Calculated properties

B2 MgSc [Pm-3m, No. 221], +1% uniaxial strain along [110] by DFT-LDA -> density of states within about 0.2 eV of the Fermi level 1.270 states/eV per atom, mean Fermi velocity 2.850 10⁵ m/s, energy relative to the unstrained cell 0.372 meV/atom, uniaxial stress, positive in tension 0.626 GPa
magnesium zinc oxide Mg3ZnO4 [Pmm2, No. 25], +0.75% biaxial strain in the (010) plane by HSE06@PBE -> calculated smallest direct gap 4.451 eV
Co5Cu [P-62m], +2.4% uniaxial strain along [1-100] by DFT (PBEsol) -> lattice constant a 4.330 Å, lattice constant c 3.982 Å, density 9.359 g/cm³, mean distance to the nearest neighbour 2.447 Å, shortest distance from Cu to its first shell of neighbours 2.459 Å, longest distance from Cu to its first shell of neighbours 2.519 Å
Mg3ZnS4 [R-3m] by DFT (PBEsol) -> energy of formation -1.25 eV/atom
lead(II) zirconate [Amm2, No. 38], +3% biaxial strain in the (100) plane by RPBE -> volume 16.0 Å³/atom; vs observed: unstrained PbZrO3 (Amm2): volume 14.36 Å³/atom (diffraction)
ScSbSe2Te [R3m, No. 160] by PBE0 -> calculated smallest direct gap 1.263 eV
elemental iron [I4/mmm, No. 139] by DFT (PBE) -> net moment 0.00 μB/atom; vs observed: Fe (bct, I4/mmm): saturation moment per atom 2.2 μB (40 K, 0.8 nm film on MgO(001), Au capped, polarised neutron reflection)
Zn6CN2Te [Pmn21], +3.6% biaxial strain in the (100) plane by DFT (PBE) -> volume 20.5 Å³/atom